DFT results

Compound; Symmetry; Case; Method; Remark; net magnetic moment μ [Bohr magnetons per atom]; experiment
CoPd5; P-62m; -; optB88-vdW+SOC; -; 0.63; -
CoPd3; P4/mmm; -1% biaxial strain in the (001) plane; SOGGA; -; 0.70; unstrained CoPd3 (phase not stated): saturation moment per atom = 0.85 μB (extrapolated to 0 K and infinite field, magnetic induction)
ordered Hf0.5Ti0.5Mn2; #216; -; r2SCAN meta-GGA; doubtful; 0.75; -
HfVPtS6; #156; on the lattice of HfNbPtS6; OFR2; -; 0.11; -
BaIrPdO6; #149; -1.6% biaxial strain in the (0001) plane; DFT-LDA; -; 0.29; -
CrAu5; #65; -2.25% biaxial strain in the (001) plane; r2SCAN+rVV10; -; 0.00; -
Ti2NiAg; #123; on the lattice of Sc2NiAg; HSE06 hybrid DFT; -; 0.90; -
Fe3Pt3Sb2As; P-6; -; MS0; -; 0.90; -
CaRhCoP2; #119; +4.5% shear strain between [110] and [001]; PBEsol+SOC; -; 0.18; -
LaCoSi2; #63; -; AM05+SOC; -; 0.10; -
ordered CaMnSn0.75Ge0.25; #107; -; r2SCAN meta-GGA; not the ground state; 1.46; -
VAu4; #87; -; DFT (PBEsol); not the ground state; 0.35; saturation moment per atom = 0.2 μB (approximate, one of several experimental values)
BiFeB2O6; R-3; -; PBEsol+U; not the ground state; 0.50; -
Cu3Co; Pm-3m; -; DFT-LDA; -; 0.29; -
Mn2Ge; #194; +3% shear strain between [0001] and [11-20]; r2SCAN+rVV10; -; 2.11; -
MnTiF6; Fm-3m; -1% uniaxial strain along [111]; DFT (PBEsol); -; 0.62; -
ZrNb2ReS8; #156; +0.8% biaxial strain in the (0001) plane; HISS; -; 0.16; -
CoPt3; Pm-3m; +1.5% biaxial strain in the (001) plane; DFT (PBEsol); -; 0.72; unstrained Co0.25Pt0.75 (Pm-3m): saturation moment per atom = 0.7 μB
Mg2V3O8; #186; -; vdW-DF-cx; -; 0.23; -
CdLa2VO6; R-3; -; M06-SX; -; 0.10; -
Er3InO; #221; on the lattice of Sc3InO; r2SCAN+SOC; -; 1.59; -
W2MnS4Se2; #156; -; TASK; not the ground state; 0.33; -
monostrontium ruthenate (SrRuO3); #140; +1% biaxial strain in the (110) plane; WC; -; 0.32; unstrained SrRuO3 (orthorhombic): saturation moment per atom = 0.28 μB (low temperature)
CoBi2O6; #162; +2.4% uniaxial strain along [0001]; LDA+U; -; 0.34; -
MoGaO4; #109; -; HSE12; -; 0.17; -
SnVSe2Te2; #156; -; LDA+SOC; -; 0.12; -
Mg3Mn3Se4Te2; #156; -; HSE06 hybrid DFT; not the ground state; 1.25; -
BaNi2Sn2O7; I4/mmm; -; PBEsol+SOC; not the ground state; 0.32; -
SrMn2Sb2; #164; -1% biaxial strain in the (0001) plane; HSE06 hybrid DFT; "not the ground state; doubtful: it relaxed to a cell whose proportions differ from the given one's by over 8%"; 2.00; -
CsNdS2; #166; -; r2SCAN meta-GGA; -; 0.75; -
NiV; Pm-3m; on the lattice of MoV; DFT-LDA; -; 0.64; -
ZrIrCoAl; F-43m; -; r2SCAN meta-GGA; -; 0.25; -